Q: What does MACE-MPA-0 (machine-learned potential) give for Fe7Ga3 (No. 12) (remark: without LO-TO splitting)?
A: The highest zone-center phonon is 233 cm-1.

Q: What does r²SCANh give for Pb2LaBiO6 (No. 12) (in the Ba2LaBiO6 lattice)?
A: The theoretical band gap is 2.32 eV.

Task: estimate the GGA-PBEsol result for Pb4SnS3Se2 (No. 139) ((110) plane strained biaxially by +3.6%).
Answer: volume 28.2 Å³/atom

Q: What does optB86b-vdW give for YGa12 (Fm-3m)?
A: The density of states within about 0.4 eV of the Fermi level is 0.225 states/eV per atom.

Task: estimate the HSE result for In2Al4PSb5 (No. 8).
Answer: lattice constant a 22.67 Å, lattice constant b 4.375 Å, lattice constant c 7.583 Å, density 4.579 g/cm³, mean distance to the nearest neighbour 2.599 Å and β of the conventional cell 109.5 °

Task: estimate the r²SCAN result for Cd6S2SeTe3 (No. 8) ((001) plane strained biaxially by -1%).
Answer: electron effective mass 0.10 m_e

Task: estimate the PET-OMat-S (machine-learned potential) result for TaNb3As4 (No. 11) (under an applied pressure of 3 GPa).
Answer: volume 18.2 Å³/atom

Q: What does GGA-PBEsol give for Sn2SbTeSe3 (No. 5)?
A: The theoretical band gap is 0.00 eV.

Task: estimate the GGA-PBEsol result for Mg2SbP3 (No. 36).
Answer: lowest optical phonon at the zone centre (negative if imaginary) 53.18 cm⁻¹

Experiment gives unstrained Ni3Sn (P63/mmc) a band gap of 0 eV (a metal, no gap).
Task: estimate the HSE result for D019 Ni3Sn (+2% axial strain in the [0001] direction).
Answer: theoretical band gap 0.00 eV

Q: What does GGA-PBEsol give for Hf2ZrPbO8 (No. 111)?
A: The volume is 11.3 Å³/atom.

Task: estimate the GGA-PBEsol result for TaNi (No. 62).
Answer: elastic Debye temperature 307.8 K

Task: estimate the PET-OMat-S (machine-learned potential) result for CeNi3B2 (No. 191) (remark: without LO-TO splitting).
Answer: highest zone-center phonon 500 cm-1

Task: estimate the GGA-PBEsol result for Pd2In3 (No. 164) (biaxially strained by +2.4% in the (0001) plane, cell otherwise fixed) (remark: doubtful).
Answer: energy relative to the unstrained cell 15.40 meV/atom

Task: estimate the r²SCAN result for Ga2BP2As (No. 119).
Answer: transverse speed of sound in a polycrystal 3.894 km/s and elastic Debye temperature 490.8 K

Q: What does MACE-MPA-0 (machine-learned potential) give for Co6Ag (C2/m)?
A: The formation energy is 0.20 eV/atom.

Task: estimate the GGA-PBEsol result for NaMnAsO4 (I-4) (remark: doubtful).
Answer: longitudinal speed of sound in a polycrystal 4.129 km/s, transverse speed of sound in a polycrystal 2.131 km/s, elastic Debye temperature 284.1 K and hole mass (harmonic mean over directions) 6.344 m_e

Measurements on CaB2F8 (Pbca) find a volume of 12.56 Å³/atom (diffraction).
Q: What does rev-vdW-DF2 give for CaB2F8 (No. 164)?
A: The volume is 12.4 Å³/atom.

Q: What does MACE-MPA-0 (machine-learned potential) give for CrAu2 (No. 62) (remark: not the ground state)?
A: The lowest optical phonon at the zone centre (negative if imaginary) is 46.52 cm⁻¹.

Q: What does SevenNet-0 (machine-learned potential) give for SnCd2S2Se (I4mm) (remark: doubtful: it relaxed to a cell whose proportions differ from the given one's by over 8%)?
A: The volume is 24.1 Å³/atom.

Task: estimate the r²SCAN+rVV10 result for Ge4SeTe3 (Pmc21).
Answer: formation energy -0.06 eV/atom

Q: What does rev-vdW-DF2 give for C20H8N2S4 (No. 4)?
A: The hole mass (harmonic mean over directions) is 6.981 m_e.

Task: estimate the PET-OMat-S (machine-learned potential) result for Fe2NiPd (No. 129).
Answer: lowest optical phonon at the zone centre (negative if imaginary) 55.58 cm⁻¹

Task: estimate the HSEsol result for a sheet of InSiTe3 (-1.5% biaxial strain in its plane).
Answer: electron effective mass 0.33 m_e

Task: estimate the GFN1-xTB (tight binding) result for HfTi5C4 (No. 156).
Answer: volume 12.7 Å³/atom

Task: estimate the HSE12 result for Ti4V2Ge5 (Ibam).
Answer: theoretical band gap 0.00 eV

Task: estimate the WC result for Ga2S2Te (No. 71).
Answer: density of states within about 0.2 eV of the Fermi level 0.268 states/eV per atom

Q: What does Stillinger-Weber (force field) give for Cd4Zn4Se7Te (No. 156)?
A: The volume is 25.7 Å³/atom.

Q: What does LDA give for BaRhIrSn2 (No. 119) (remark: doubtful: it includes the strain energy of another functional's geometry)?
A: The formation energy is -0.47 eV/atom.

Experiment gives HfN (Fm-3m) a formation enthalpy of -374 kJ/mol, or -1.938 eV/atom (298 K).
Q: What does r²SCAN give for B1 hafnium(III) nitride?
A: The formation energy is -1.88 eV/atom.

Q: What does optB88-vdW give for ZnHg3Te4 (Amm2) (remark: doubtful: it includes the strain energy of another functional's geometry)?
A: The formation energy is -0.15 eV/atom.

Q: What does MACE-MPA-0+D3(BJ) (machine-learned potential) give for NaLi2Rh3O6 (No. 148)?
A: The formation energy is -1.28 eV/atom.